Simulation summary

## KTi2CP (space group P4mm)
DFT (r2SCAN) results
remark: without LO-TO splitting
maximum zone-center phonon frequency (no LO-TO splitting): 578 cm^-1

## RbCd2AsSe (space group I-4m2)
PET-OMAD-S (machine-learned potential) results
remark: without LO-TO splitting
maximum zone-center phonon frequency (no LO-TO splitting): 200 cm^-1

## CoN2Sn (space group P3m1)
PET-OMat-S (machine-learned potential) results
remark: without LO-TO splitting
maximum zone-center phonon frequency (no LO-TO splitting): 493 cm^-1

## monoclinic HNaO, -1.5% uniaxial strain along [010]
DFT (PBEsol) results
remark: without LO-TO splitting
maximum zone-center phonon frequency (no LO-TO splitting): 3754 cm^-1

## LiCaN (space group Pnma)
DFT (PBEsol) results
remark: without LO-TO splitting
maximum zone-center phonon frequency (no LO-TO splitting): 626 cm^-1

## AlGaO3 (space group R-3c)
DFT (PBEsol) results
remark: without LO-TO splitting
maximum zone-center phonon frequency (no LO-TO splitting): 711 cm^-1

## Be12Zr (space group I4/mmm)
DFT (PBE) results
remark: doubtful; without LO-TO splitting
maximum zone-center phonon frequency (no LO-TO splitting): 867 cm^-1

## Hf2KLuSe6 (space group Amm2)
PET-OMat-S (machine-learned potential) results
remark: without LO-TO splitting
maximum zone-center phonon frequency (no LO-TO splitting): 253 cm^-1

## wurtzite BeO (space group P6_3mc), +2.4% biaxial strain in the (10-10) plane, other dimensions held
MACE-MPA-0 (machine-learned potential) results
remark: without LO-TO splitting
maximum zone-center phonon frequency (no LO-TO splitting): 834 cm^-1
lab value: unstrained BeO (bromellite, P63mc): highest zone-centre phonon 1097 cm⁻¹ (Raman)

## PtSe2 (space group P-3m1), on the lattice of PtS2
r²SCAN+rVV10 results
remark: doubtful: it relaxed to a cell whose proportions differ from the given one's by over 8%; without LO-TO splitting
maximum zone-center phonon frequency (no LO-TO splitting): 238 cm^-1

## ordered In0.5Ga0.5N (space group P3m1), +1.5% uniaxial strain along [1-100]
PET-MAD-S 1.6 (machine-learned potential) results
remark: without LO-TO splitting
maximum zone-center phonon frequency (no LO-TO splitting): 656 cm^-1

## C3O8Ti (space group C2)
SevenNet-l3i5+D3(BJ) (machine-learned potential) results
remark: without LO-TO splitting
maximum zone-center phonon frequency (no LO-TO splitting): 1175 cm^-1

## Pb3Si5 (space group Amm2)
DFT (LDA) results
remark: without LO-TO splitting
maximum zone-center phonon frequency (no LO-TO splitting): 443 cm^-1

## GeSi5 (space group P3m1)
DFT (PBEsol) results
remark: without LO-TO splitting
maximum zone-center phonon frequency (no LO-TO splitting): 498 cm^-1

## InN (space group F-43m), -2% biaxial strain in the (001) plane
GFN1-xTB (tight binding) results
remark: without LO-TO splitting
maximum zone-center phonon frequency (no LO-TO splitting): 434 cm^-1
lab value: InN (F-43m): highest zone-centre phonon 457 cm⁻¹ (film, Raman scattering)

## Mo3InTe3 (space group P63/m), -1% uniaxial strain along [11-20]
DFT (PBE) results
remark: without LO-TO splitting
maximum zone-center phonon frequency (no LO-TO splitting): 268 cm^-1

## Ta2MoRu3Si3 (space group Amm2)
PET-OMAD-S (machine-learned potential) results
remark: without LO-TO splitting
maximum zone-center phonon frequency (no LO-TO splitting): 443 cm^-1

## AlInO3 (space group R32)
MACE-MPA-0+D3(BJ) (machine-learned potential) results
remark: without LO-TO splitting
maximum zone-center phonon frequency (no LO-TO splitting): 672 cm^-1

## ordered Sn0.125Si0.375Ge0.5 (space group Amm2), -3% biaxial strain in the (001) plane
GFN1-xTB (tight binding) results
remark: without LO-TO splitting
maximum zone-center phonon frequency (no LO-TO splitting): 355 cm^-1

## anatase (O2Ti), started as C2/c
DFT (PBEsol) results
remark: without LO-TO splitting
maximum zone-center phonon frequency (no LO-TO splitting): 621 cm^-1
lab value: highest zone-centre phonon 639 cm⁻¹ (anatase, powder, Raman)

## Ag3Ni (space group P4/mmm)
MACE-MPA-0 (machine-learned potential) results
remark: without LO-TO splitting
maximum zone-center phonon frequency (no LO-TO splitting): 178 cm^-1

## ordered Ge0.5Si0.5O2 (space group Cmmm), +0.8% uniaxial strain along [100]
DFT (PBEsol) results
remark: without LO-TO splitting
maximum zone-center phonon frequency (no LO-TO splitting): 864 cm^-1

## MgN2Sn (space group R3m)
PET-MAD-S 1.6 (machine-learned potential) results
remark: without LO-TO splitting
maximum zone-center phonon frequency (no LO-TO splitting): 697 cm^-1

## YScAlN3 (space group P3m1)
PET-MAD-S 1.6 (machine-learned potential) results
remark: without LO-TO splitting
maximum zone-center phonon frequency (no LO-TO splitting): 705 cm^-1

## InLi3N2 (space group I4_1/amd)
PET-OMat-S+D3(BJ) (machine-learned potential) results
remark: without LO-TO splitting
maximum zone-center phonon frequency (no LO-TO splitting): 948 cm^-1

## ordered ZnS0.8Te0.2 (space group R-3m)
PET-MAD-S 1.6 (machine-learned potential) results
remark: without LO-TO splitting
maximum zone-center phonon frequency (no LO-TO splitting): 295 cm^-1

## Al2Ni (space group P-3m1), -1.6% uniaxial strain along [0001]
rev-vdW-DF2 results
remark: without LO-TO splitting
maximum zone-center phonon frequency (no LO-TO splitting): 363 cm^-1

## ordered PtGe0.125Si0.875 (space group Pm)
PET-OMat-S (machine-learned potential) results
remark: without LO-TO splitting
maximum zone-center phonon frequency (no LO-TO splitting): 403 cm^-1

## Zn4S2SeTe (space group P3m1)
DFT (PBEsol) results
remark: without LO-TO splitting
maximum zone-center phonon frequency (no LO-TO splitting): 328 cm^-1

## CrNNb (space group P4/nmm), -1.5% biaxial strain in the (001) plane
DFT (r2SCAN) results
remark: without LO-TO splitting
maximum zone-center phonon frequency (no LO-TO splitting): 613 cm^-1

## BiP (space group R3m)
DFT (LDA) results
remark: without LO-TO splitting
maximum zone-center phonon frequency (no LO-TO splitting): 198 cm^-1

## ZrPdS4 (space group P2/m)
vdW-DF results
remark: without LO-TO splitting
maximum zone-center phonon frequency (no LO-TO splitting): 318 cm^-1